DFT results

As measured, Li3NbO4 (C2/m) at ambient pressure has a volume of 9.48 Å³/atom (300 K, diffraction).
Q: What does r2SCAN meta-GGA give for trilithium niobate (I4/mmm) (at p = 6 GPa)?
A: The V/N is 8.5 Å3/atom.

When LaAlGe (I41md) is measured, the volume is 23.23 Å³/atom (diffraction).
Task: estimate the MACE-MPA-0 (machine-learned potential) result for lanthanum aluminum germanide (P6/mmm).
Answer: V/N 24.6 Å3/atom

In experiments on ZrS (P4/nmm), the volume is 19.88 Å³/atom (diffraction).
Task: estimate the PET-OMat-S (machine-learned potential) result for rock salt zirconium monosulfide (Fm-3m).
Answer: V/N 17.9 Å3/atom

Q: What does HSE06 hybrid DFT give for zinc gallium sulfide (P-42m)?
A: The V/N is 21.0 Å3/atom.

Q: What does PET-OMat-S+D3(BJ) (machine-learned potential) give for ZnHgMgSSe2 (Cc)?
A: The V/N is 24.6 Å3/atom.

Task: estimate the HSE06 hybrid DFT result for Ga2AgAsS2 (I-4m2) (at p = 1 GPa).
Answer: V/N 22.0 Å3/atom

In experiments on SnO2 (P42/mnm), the volume is 11.92 Å³/atom (diffraction).
Task: estimate the SCAN+rVV10 result for anatase-type SnO2 (I41/amd).
Answer: V/N 13.5 Å3/atom

Task: estimate the PET-OMAD-S (machine-learned potential) result for the titanium cobalt silicide TiCoSi (Pnma).
Answer: V/N 12.6 Å3/atom